Formula, Space group, Case, Theory, Cell volume per atom [Å³ per atom], experiment
CdF₂ (cadmium fluoride), P4₂/mnm, at 2.5 GPa, PET-OMAD-S+D3(BJ) (machine-learned potential), 14.7, CdF2 (Fm-3m) at ambient pressure: volume 13.03 Å³/atom (diffraction)
SiGe, Pmma, -1% biaxial strain in the (100) plane, rSCAN, 21.1, -
pyrochlore lutetium titanate, Fd3̄m, -1% biaxial strain in the (001) plane, MACE-MPA-0 (machine-learned potential), 11.3, -
Ag₂CuSn, P3m1, -, DFT (LDA), 16.9, -
HfZr₄N₅, C2/m, -, DFT-PBEsol, 11.7, -
Gd₃YNi₄Sb₄, P4̄3m, at 12 GPa, MACE-MPA-0 (machine-learned potential), 19.8, -
CsBaI₃, Pnma, -, DFT-PBEsol, 48.2, -
Hg₂SO₄ (mercurous sulfate), P2/c, -1% biaxial strain in the (001) plane, r2SCAN+D3(BJ), 16.5, "unstrained Hg2SO4 (P2/c): volume 16.59 Å³/atom (295 K, diffraction)"